Simulation summary

Calculations on trigonal Al2YTiO6 [P-3m1] with DFT-PBEsol yield an average DOS within approximately ±0.2 eV of the Fermi level of 0.282 states/eV per atom, a spin polarisation in the vicinity of the Fermi level of 100 % and a maximum site-projected spin moment of 0.775 μ_B.

With DFT-r2SCAN, we obtain for monoclinic VTiO4 [Pc] a net magnetization of 0.17 Bohr magnetons per atom.

In the lab, Ag2TeO3 (P21/c) shows a volume of 15.13 Å³/atom (diffraction). Calculations on orthorhombic silver tellurite [Pma2] with rVV10 yield a V/N of 16.2 Å^3/atom.

With DFT-PBEsol, we obtain for B2 PdCu [Pm-3m] a ⟨vF⟩ of 3.709 10⁵ m/s.

With DFT-PBEsol, we obtain for an isolated sheet of VTiSe2Te2 (biaxially strained in plane by +1%) (remark: doubtful) a workfunction of 4.77 eV.

Calculations on orthorhombic AgLa2Ge3Si3 [Amm2] with DFT-PBEsol yield a length of lattice vector a of 4.168 angstrom, a b of 4.035 angstrom, a cell parameter along the c axis of 22.44 angstrom, a density of 6.052 g/cc and a ⟨dNN⟩ of 2.580 angstrom.

With DFT-PBE, we obtain for cubic potassium niobate [Pm-3m] a calculated band gap of 1.53 eV.

With DFT-PBEsol, we obtain for rhombohedral NbTa3Li2Ag2O12 [R3] ((0001) in-plane biaxial strain of -0.8%) a length of lattice vector a of 5.297 angstrom, a cell parameter along the c axis of 27.91 angstrom, a density of 7.768 g/cc, a ⟨dNN⟩ of 1.982 angstrom, a shortest Li nearest-neighbour distance of 2.132 angstrom and a longest Li–neighbour distance in the first coordination sphere of 2.260 angstrom.

Calculations on Co4B3 [C2/c] (+0.5% uniaxial strain along [100]) with DFT-PBEsol yield a length of lattice vector a of 6.273 angstrom, a b of 4.835 angstrom, a cell parameter along the c axis of 7.560 angstrom, a density of 7.914 g/cc, a ⟨dNN⟩ of 1.946 angstrom and a shortest Co nearest-neighbour distance of 1.978 angstrom.

Experiment gives TiPt3 (Pm-3m) a volume of 14.80 Å³/atom (diffraction). Calculations on L12 TiPt3 [Pm-3m] with EAM (force field) yield a V/N of 15.5 Å^3/atom.

With DFT-PBEsol, we obtain for tetragonal sodium orthovanadate [I-42m] a calculated direct gap Eg,dir of 4.049 eV.

With SevenNet-0 (machine-learned potential), we obtain for monoclinic Ni7CoGe4Si4 [Pm] a ΔEf of -0.41 eV atom⁻¹.

With DFT-PBE, we obtain for monoclinic Ni5Pt3Si8 [Cm] an average DOS within approximately ±0.4 eV of the Fermi level of 0.308 states/eV per atom.

Calculations on tetragonal AgSrSCl [P4/nmm] with DFT-r2SCAN yield a directionally averaged hole effective mass (harmonic mean) of 0.977 m_0.

In experiments on unstrained Ag2O (Pn-3m), the band gap is 1.2 eV (approximate value). With DFT-HSE06, we obtain for cubic silver oxide ((110) in-plane biaxial strain of -1.6%) (remark: doubtful: the step to a band edge, which was taken from another method's bands, may not hold here) a calculated band gap of 1.18 eV.

With DFT-PBE, we obtain for monoclinic Mo3W [P2/m] an average DOS within approximately ±0.2 eV of the Fermi level of 0.587 states/eV per atom.